{"formula": "As2Se3", "sg": "C2/m", "case": "-3% uniaxial strain along [100]", "xc": "PET-OMat-S+D3(BJ) (machine-learned potential)", "average volume per atom [Å^3/atom]": 22.8, "measured": "unstrained As2Se3 (C2/m): volume = 23.13 Å³/atom (diffraction)"}
{"formula": "AgLi2Sn", "sg": "F-43m", "xc": "DFT (PBEsol)", "average volume per atom [Å^3/atom]": 17.0, "measured": "volume = 17.58 Å³/atom (diffraction)"}
{"formula": "AtH4N", "sg": "P-43m", "xc": "r²SCAN+D4", "average volume per atom [Å^3/atom]": 14.2}
{"formula": "Al3As2BN2", "sg": "Cm", "xc": "r2SCAN meta-GGA", "average volume per atom [Å^3/atom]": 14.0}
{"formula": "Ca3SnF2", "sg": "Cmcm", "xc": "PET-MAD-S 1.6 (machine-learned potential)", "average volume per atom [Å^3/atom]": 23.2}
{"formula": "CdHgBe5S7", "sg": "R3m", "xc": "PET-OMAD-S+D3(BJ) (machine-learned potential)", "average volume per atom [Å^3/atom]": 16.3}
{"formula": "MnAl5", "sg": "Amm2", "xc": "PET-OMat-S (machine-learned potential)", "average volume per atom [Å^3/atom]": 14.4}
{"formula": "Al6Cu2Pt3Rh", "sg": "I4mm", "case": "-2% biaxial strain in the (001) plane", "xc": "DFT (PBEsol)", "average volume per atom [Å^3/atom]": 13.6}